{"compound": "KBiS2", "space_group": "R-3m", "system": "P2/m order with 50% unlike pairs", "expt.": "KBiS2 (R-3m): band gap 1.55 eV (powder, diffuse reflectance)", "method": "revPBE", "calculated band-gap energy [eV]": 1.5}
{"compound": "L10 CoPd", "system": "+2% equibiaxial strain in (001)", "expt.": "unstrained Pd0.5Co0.5 (alloy): band gap 0 eV (metallic, no gap)", "method": "PBEsol", "calculated band-gap energy [eV]": 0.0}
{"compound": "rock-salt GeS", "space_group": "Fm-3m", "expt.": "GeS (orthorhombic): band gap 1.6 eV (indirect)", "method": "PBE0", "remark": "doubtful: the step to a band edge, which was taken from another method's bands, may not hold here", "calculated band-gap energy [eV]": 0.4}
{"compound": "Ba2ZrTiO6", "space_group": "Fm-3m", "system": "under uniaxial strain of -3.6% in the [001] direction", "expt.": "unstrained Ba2ZrTiO6 (alloy, Pm-3m): band gap 3.3 eV (diffuse reflectance)", "method": "HSE06", "calculated band-gap energy [eV]": 3.8}
{"compound": "GaN", "expt.": "band gap 3.4 eV (wurtzite, optical)", "method": "GW (G0W0 from LDA)", "calculated band-gap energy [eV]": 2.9}
{"compound": "SbTaO4", "space_group": "Cmmm", "expt.": "SbTaO4 (Pna21): band gap 3.7 eV (powder, diffuse reflectance)", "method": "GW (G0W0 from PBE)", "calculated band-gap energy [eV]": 1.5}
{"compound": "PtCo3SiGe3", "space_group": "Pm", "method": "PBEsol", "calculated band-gap energy [eV]": 0.0}
{"compound": "half-Heusler MnNiSb", "space_group": "F-43m", "expt.": "band gap 0 eV (C1_b half-Heusler, metallic, no gap)", "method": "r²SCAN", "calculated band-gap energy [eV]": 0.0}
{"compound": "AlB2-type HfB2", "space_group": "P6/mmm", "system": "at 8 GPa", "expt.": "HfB2 (P6/mmm) at ambient pressure: band gap 0 eV (a metal, no gap)", "method": "PBE+SOC", "calculated band-gap energy [eV]": 0.0}
{"compound": "h-BN", "system": "-2.4% equibiaxial strain in (0001)", "expt.": "unstrained BN (hexagonal, P63/mmc): band gap 5.96 eV (quasi-direct)", "method": "PBE0@PBE", "calculated band-gap energy [eV]": 5.7}
{"compound": "SnSi5C6", "space_group": "P3m1", "method": "PBEsol", "calculated band-gap energy [eV]": 0.7}
{"compound": "Zn2HgSeTe2", "space_group": "P3m1", "method": "PBEsol", "calculated band-gap energy [eV]": 0.0}
{"compound": "Ga3P2As", "space_group": "P3m1", "method": "PBEsol", "calculated band-gap energy [eV]": 1.2}
{"compound": "CsTiBr3", "space_group": "P63/mmc", "method": "revPBE", "calculated band-gap energy [eV]": 0.0}
{"compound": "Pb2GeS3", "space_group": "P-3m1", "system": "-2.4% equibiaxial strain in (0001)", "method": "PBE", "calculated band-gap energy [eV]": 0.0}
{"compound": "WS2", "system": "freestanding sheet", "method": "SCAN", "calculated band-gap energy [eV]": 1.9}
{"compound": "CSi2O6", "space_group": "C222", "method": "PW91", "calculated band-gap energy [eV]": 5.9}
{"compound": "wurtzite SiGe", "space_group": "P63mc", "system": "(11-20) in-plane biaxial strain of +2.4%, no out-of-plane cell relaxation", "expt.": "Si0.5Ge0.5 (alloy, amorphous): optical gap 1.45 eV (film, hydrogenated a-Si,Ge:H, about 50 at.% Ge, glow discharge, Tauc plot)", "method": "LAK", "calculated band-gap energy [eV]": 0.9}
{"compound": "NiSi", "space_group": "Pmmn", "system": "+1.2% uniaxial strain along [010]", "expt.": "unstrained NiSi (Pnma): band gap 0 eV (a metal, no gap)", "method": "r²SCAN", "calculated band-gap energy [eV]": 0.0}
{"compound": "PbSn", "space_group": "R-3m", "system": "+3% biaxial strain in the (10-10) plane", "method": "r²SCAN", "calculated band-gap energy [eV]": 0.0}
{"compound": "Bi2YAlO6", "space_group": "P4/mmm", "method": "LAK", "remark": "doubtful: the gap is so narrow that the bands may be crossed or inverted", "calculated band-gap energy [eV]": 0.1}
{"compound": "Pb3CdSSe3", "space_group": "R3m", "system": "-2% equibiaxial strain in (0001)", "method": "PBEsol", "calculated band-gap energy [eV]": 0.2}
{"compound": "HfTiO4", "space_group": "Pmn21", "system": "under uniaxial strain of -1.5% in the [010] direction", "expt.": "HfTiO4 (orthorhombic, Pbcn): optical gap 3.42 eV (film, as deposited, indirect allowed transition, XPS Hf:Ti 0.48:0.52, optical absorption)", "method": "RPBE", "calculated band-gap energy [eV]": 3.5}
{"compound": "ZrTi3NbN5", "space_group": "I4mm", "system": "(001) in-plane biaxial strain of +2.4%, no out-of-plane cell relaxation", "method": "PBEsol", "calculated band-gap energy [eV]": 0.0}